formula, symmetry, method, average volume per atom [A^3/atom], experiment
NiAs-type MnAs, -, GGA-PBEsol, 15, MnAs (Pnma): volume 16.73 Å³/atom (diffraction)
post-perovskite IrCaO3, -, rev-vdW-DF2, 11, "volume 11.29 Å³/atom (2 K, diffraction)"
CuCaP2O7, No. 14, PBE+D3, 12, volume 11.77 Å³/atom (diffraction)
Mn2Ti, No. 194, "MACE-MPA-0 (a learned potential that was trained on PBE), at its own relaxed structure and not DFT's", 13, volume 13.27 Å³/atom (diffraction)
Ba2NiWO6, Fm-3m, r²SCAN+D3, 13, volume 13.12 Å³/atom (diffraction)
alpha-WB, -, DFT-LDA, 10, volume 10.27 Å³/atom (diffraction)
half-Heusler BiPdEr, -, r²SCAN+rVV10, 24, -
anatase (TiO2), -, optB88-vdW, 12, volume 11.36 Å³/atom (diffraction)